{"formula": "Fe6PtPdNi2", "sg": "P4mm, No. 99", "xc": "r2SCAN meta-GGA", "mean atomic volume [Å3/atom]": 12.5}
{"formula": "FeCu", "sg": "P4/mmm, No. 123", "xc": "DFT-LDA", "electronic density of states near the Fermi level (within about 0.2 eV) [states/eV per atom]": 0.991, "⟨vF⟩ [10⁵ m/s]": 3.593, "spin polarization near the Fermi level [%]": -52.39, "max. atomic spin moment ms [μ_B]": 2.222, "magneto-crystalline anisotropy energy per atom (positive values indicate an easy axis) [meV atom⁻¹]": 0.185, "volumetric magnetocrystalline anisotropy Kmc (positive for easy axis, negative for easy plane) [MJ/m³]": 2.736, "experiment": "Fe0.5Cu0.5 (alloy, Fm-3m): ordered moment 2.35 μB (for Fe, low-temperature saturation magnetization)"}
{"formula": "MoIrNi", "sg": "P2_1/m, No. 11", "case": "(001)-plane biaxial strain: -1%", "xc": "HSE06 hybrid DFT", "computed energy band gap [eV]": 0.00}
{"formula": "TiReSe4", "case": "2D sheet", "xc": "r2SCAN meta-GGA", "electronic density of states near the Fermi level (within about 0.2 eV) [states/eV per atom]": 0.318}
{"formula": "Ge2Bi2Te5", "sg": "Cm", "xc": "GLLB-SC", "average electron effective mass [mₑ]": 0.11}
{"formula": "TiVN2", "sg": "R-3m", "case": "-2.25% biaxial strain in the (0001) plane", "xc": "PBEsol+DMFT", "largest long-lived d-shell local moment in the paramagnetic state [μ_B]": 0.573, "largest instantaneous d-electron local moment [μ_B]": 1.866, "m*/m_band": 1.597}
{"formula": "Ge5Si4C", "sg": "Imm2", "case": "+1.5% biaxial strain in the (001) plane", "xc": "MACE-MPA-0 (machine-learned potential)", "ΔE vs. the undeformed cell [meV atom⁻¹]": 2.709, "⟨σ∥⟩ (tension positive) [GPa]": 1.475}
{"formula": "LiMnBiO", "sg": "Pmma, No. 51", "xc": "r2SCAN meta-GGA", "reflectance at 589 nm [%]": 49.04, "RI at 589 nm": 2.211, "absorption index k at 589 nm": 2.654, "RI at 193 nm": 1.437, "absorption index k at 193 nm": 1.318}